DFT results

When SnCdPb₂Se₂S₂ (#6) (superlattice with a 3 + 3 repeat) is calculated with SOGGA, the volume per atom is 24.5 Å³/atom.

When LuScSe₄ (lutetium scandium selenide) (#129) (superlattice with a 4 + 4 repeat) is calculated with DFT-r2SCAN, the volume per atom is 21.2 Å³/atom.

When Zn₂YLaAs₂O₂ (#11) (superlattice with a 2 + 2 repeat) is calculated with DFT-r2SCAN, the volume per atom is 18.2 Å³/atom.

We ran DFT-r2SCAN on intermetallic Hf₂Zr₄Pt₃Rh₃ (#47) (superlattice with a 1 + 1 repeat) and found that its volume per atom is 18.4 Å³/atom.

We ran DFT-PBEsol on LaCeCu2Si2 (P-6m2) (2 + 2 superlattice) and found that its volume per atom is 19.8 Å³/atom.

When AgGaS₂ (silver gallium sulfide) (#115) is calculated with DFT-HSE06, the volume per atom is 21.7 Å³/atom. In the lab, AgGaS2 (I-42d) shows a volume of 21.15 Å³/atom (diffraction).

We ran r2SCAN+rVV10 on CrO₂ (chromium oxide) (#160) and found that its volume per atom is 9.5 Å³/atom. Experimentally, CrO2 (P42/mnm) has a volume of 9.50 Å³/atom (diffraction).

We ran DFT-r2SCAN on ordered Sn₀.₅Ge₀.₅O₂ (#113) (superlattice with a 2 + 2 repeat) and found that its volume per atom is 10.7 Å³/atom.

When HfCo₂SiGe (#107) (superlattice with a 3 + 3 repeat) is calculated with BEEF-vdW, the volume per atom is 14.0 Å³/atom.

When TiSnS₄ (titanium tin sulfide) (#74) (superlattice with a 1 + 1 repeat) is calculated with PET-OMat-S (machine-learned potential), the volume per atom is 22.3 Å³/atom.

We ran GFN1-xTB (tight binding) on B2AsP (Pmc21) and found that its volume per atom is 12.5 Å³/atom.

We ran DFT-PBEsol on NaScS2 (P3m1) and found that its volume per atom is 19.8 Å³/atom.

We ran DFT-PBEsol on fergusonite LuNbO4 (C2/c) and found that its volume per atom is 11.7 Å³/atom.

We ran DFT-r2SCAN on D0a Ni₃Ta and found that its volume per atom is 12.0 Å³/atom. In experiments on it, the volume is 12.34 Å³/atom (diffraction).

When HfZrRu₂N₄ (hafnium zirconium ruthenium nitride) (#10) is calculated with DFT-PBEsol, the volume per atom is 10.3 Å³/atom.

We ran BEEF-vdW on TaNbB4 (P6/mmm) (2 + 2 superlattice) and found that its volume per atom is 9.3 Å³/atom.